DFT results

Crystal, Symmetry, Case, experiment, Method, Remark, Result
PtAg2CuIn2, P3m1, -, -, LDA, doubtful: it includes the strain energy of another functional's geometry, formation energy -0.09 eV per atom
tetrataenite (NiFe), -, "+3.38% shear, axes [100] and [001]", "unstrained NiFe (alloy, Fm-3m): ordered moment = 2.6 μB (for Fe, neutron diffuse scattering)", OFR2, -, density of states within about 0.2 eV of the Fermi level 0.589 states/eV per atom; mean Fermi velocity 4.985 10⁵ m/s; spin polarisation near the Fermi level -43.53 %; largest spin moment on one atom 2.653 μB; energy relative to the unstrained cell 5.718 meV/atom; shear stress 4.602 GPa
Ca4SeTe3, Cmmm, -, -, r²SCAN, -, bulk modulus 42 GPa
Lu6Se5, C2/m, -, -, HSE06, -, formation energy -1.56 eV per atom
Ge3Si8C, No. 156, -, -, MACE-MPA-0 (machine-learned potential), -, bulk modulus 82 GPa
Cr7S8, No. 12, -, -, MACE-MPA-0 (machine-learned potential), not the ground state, volume 15.6 Å³ per atom
C18H10Se4, No. 2, -, -, HSE06+D3(BJ), -, formation energy 0.14 eV per atom
delafossite YCuO2, R-3m, "+3% biaxial strain in the (0001) plane, other dimensions held", -, LAK, -, calculated smallest direct gap 3.000 eV
EuHCl, P4/nmm, -1% uniaxial strain along [110], -, HSE06, -, largest spin moment on one atom 6.812 μB
Mg2Al2MnS6, No. 12, -, -, RS-DDH, -, largest spin moment on one atom 4.450 μB
In3Al2N5, No. 12, -, "Al0.40In0.60N (alloy, P63mc): optical gap = 2.3 eV (film, 298 K, apparent gap, high residual carrier concentration, optical transmittance)", GW (G0W0 from HSE06), -, calculated smallest direct gap 2.840 eV
tellurium tetraiodide, No. 141, +1.2% equibiaxial strain in (001), -, r2SCAN+D3(BJ), -, "hole mass (harmonic mean over directions) 1.283 m_e; energy relative to the unstrained cell 0.656 meV/atom; mean in-plane stress, positive in tension 0.213 GPa"
La4Pd3Rh, No. 2, +2% equibiaxial strain in (001), -, HISS, -, calculated band gap 0.00 eV
RbK3I4, No. 65, -, -, SevenNet-0 (machine-learned potential), -, volume 48.0 Å³ per atom
Hf2ZrCrN4, Pmmm, -, -, HSE06, -, calculated band gap 0.00 eV
InGaAl4As4P2, No. 8, -, -, PBEsol, -, calculated smallest direct gap 1.118 eV
Ti2Ni4ZnAl, No. 164, uniaxial strain ∥ [1-100]: -2.4%, -, PBEsol, -, "density of states within about 0.2 eV of the Fermi level 0.779 states/eV per atom; energy relative to the unstrained cell 4.350 meV/atom; uniaxial stress, positive in tension -4.532 GPa"
Hf2Pt2S3Se5, No. 156, -, -, r2SCAN+D3(BJ), -, volume 22.4 Å³ per atom
Zr3S2Se2Te2, No. 156, in the unit cell of Mo3S2Se2Te2, -, r2SCAN+D3(BJ), -, mean distance to the nearest neighbour 2.677 Å; mean distance from the Zr site to its 6 nearest neighbours 2.679 Å
In5Ga3P8, No. 12, -, -, SevenNet-0 (machine-learned potential), -, volume 19.5 Å³ per atom
Cu2Sn2P3Sb, No. 5, -, -, r²SCAN, -, mean distance from the Cu site to its 4 nearest neighbours 2.334 Å
AgMnInTe3, No. 8, "spiral magnetic structure, 120° turn angle", -, PBEsol+U, -, largest spin moment on one atom 4.481 μB; energy relative to the parallel start -8.545 meV per Mn atom
Y4Au3Zn, No. 123, -3% equibiaxial strain in (001), -, r2SCAN+SOC, doubtful, energy relative to the unstrained cell 16.42 meV/atom
copper zinc silicon sulfide, No. 31, "+1.5% uniaxial deformation along [001], cell otherwise fixed", -, HSE06, -, onset of strong absorption (10 per μm) 4.152 eV; reflectance at 589 nm 18.02 %; refractive index at 589 nm 2.475; extinction coefficient at 589 nm 0.000; refractive index at 193 nm 2.616; extinction coefficient at 193 nm 1.331
C4H10N4O2, No. 2, -, "volume = 8.77 Å³/atom (295 K, diffraction)", r2SCAN+D3(BJ), doubtful: the cell isn't fully relaxed, volume 8.1 Å³ per atom
PdCu3Au, No. 8, -, -, r²SCAN, -, shortest distance from Au to its first shell of neighbours 2.609 Å; longest distance from Au to its first shell of neighbours 2.754 Å
Pb7Se3Te4, R-3m, -1.6% uniaxial strain along [0001], -, r²SCAN, -, mean transverse strain 0.545 %
InAl4P2As3, Imm2, on the lattice of InGa4P2As3, -, SCAN, -, hole mass (harmonic mean over directions) 0.378 m_e
CdSnO2, No. 122, -, -, PBEsol, -, calculated band gap 0.00 eV
TiCoGa2, No. 63, -, -, PBEsol, -, bulk modulus 152 GPa
tin dioxide, No. 180, -, SnO2 (P42/mnm): band gap = 3.6 eV (n-type), HSE06, -, calculated band gap 3.79 eV
Y3Ga2SnGe, No. 8, -, -, PBEsol, -, formation energy -0.78 eV per atom